PBEsol+DMFT gives SnCuF6 [P-1] a theoretical band gap of 6.00 eV.
B1WC predicts that SnZn6O8 [Fm-3m] has a theoretical band gap of 2.56 eV.
hybrid DFT (HSE06) gives Zn3Sc2Ge [R-3m] a theoretical band gap of 0.00 eV.
hybrid DFT (HSE06) predicts that AlInN2 [I-42d] (-1% [001] uniaxial strain) has a theoretical band gap of 2.53 eV. When Al0.5In0.5N (alloy, wurtzite, P63mc) is measured, the optical gap is 2.56 eV (film, sputtered on sapphire, degenerate n-type 10^20-10^21 cm-3, Burstein-Moss shifted).
DFT (r2SCAN) predicts that IrRuY [Imma] has a theoretical band gap of 0.00 eV.
sX-LDA gives CaAuCsTe2 [Cmme] a theoretical band gap of 2.38 eV.
HSE12s gives In4AsSb3 [R3m] a theoretical band gap of 0.00 eV.
DFT (r2SCAN) predicts that CdCa2O3 [Immm] has a theoretical band gap of 2.73 eV.
optB88-vdW gives InSb2Te [P-1] (-1.5% biaxial (010) strain at constant perpendicular cell length) a theoretical band gap of 0.00 eV.
GW (G0W0@r2SCAN) predicts that Al2AsP [P-4m2] has a theoretical band gap of 2.17 eV.
hybrid DFT (HSE06) gives Sr4Te3 [R-3m] (1.5 GPa) a theoretical band gap of 0.00 eV.
B1WC predicts that GeSi7 [Pm] (remark: doubtful) has a theoretical band gap of 0.98 eV.
hybrid DFT (HSE06) gives HfK2TeO6 [Fm-3m] a theoretical band gap of 4.37 eV.
LAK predicts that W3Mo5 [P4mm] (on the lattice of Ta3Mo5) has a theoretical band gap of 0.00 eV.
hybrid DFT (HSE06) predicts that Bi4YLa3 [Cmmm] (strained +4.5% in shear between [100] and [001]) has a theoretical band gap of 0.00 eV.
r2SCAN+SOC predicts that Cu7Si [Fm-3m] has a theoretical band gap of 0.00 eV.
hybrid DFT (HSE06) gives NiAgMo6 [Pm-3] a theoretical band gap of 0.00 eV.
PBEsol+DMFT predicts that Pd5AgV2 [I4/mmm] (cell parameters taken from V2NiPd5) has a theoretical band gap of 0.00 eV.
HISS predicts that CoHfSrAs2 [I-4m2] has a theoretical band gap of 0.00 eV.
PBE0 predicts that γ-GaSe [R3m] has a theoretical band gap of 2.52 eV. As measured, GaSe (R3m) has a band gap of 2.0 eV.
hybrid DFT (HSE06) gives hexagonal delafossite CuScO2 (strained +2.25% in shear between [0001] and [11-20]) a theoretical band gap of 3.69 eV. As measured, unstrained CuScO2 (phase not stated) has an optical gap of 3.3 eV.
DFT-PBEsol gives SnNi4Zr [F-43m] (cell parameters taken from ZrNi4Zn) a theoretical band gap of 0.00 eV.
r2SCAN+D3(BJ) gives Sn3CdZnO8 [Cm] a theoretical band gap of 1.95 eV.
PBEsol+D3 gives B2AsSb [R3m] (under biaxial strain of +2.4% in the (0001) plane) a theoretical band gap of 0.71 eV.
DFT (r2SCAN) predicts that GaNiIr2 [P4/mmm] has a theoretical band gap of 0.00 eV.
DFT (r2SCAN) gives Zn2Mg3Se5 [I-4m2] a theoretical band gap of 2.57 eV.
hybrid DFT (HSE06) gives NaGeCl3 [R3c] (under biaxial strain of +0.75% in the (0001) plane) a theoretical band gap of 4.82 eV.
HSEsol+SOC predicts that Pd2LaBaP2 [P-3m1] (6 GPa) has a theoretical band gap of 0.00 eV.
WC predicts that TiCu3 [Pmmn] has a theoretical band gap of 0.00 eV.
hybrid DFT (HSE06) gives ZnNiPtTi [I-4m2] (-1.5% [100] uniaxial strain) a theoretical band gap of 0.00 eV.
r2SCAN+SOC predicts that Nb2CuCS2 [P3m1] (-1.5% biaxial strain in the (11-20) plane, other dimensions held) has a theoretical band gap of 0.00 eV.
HSEsol+SOC gives Cu2PbSrO2Te2 [P3m1] a theoretical band gap of 0.00 eV.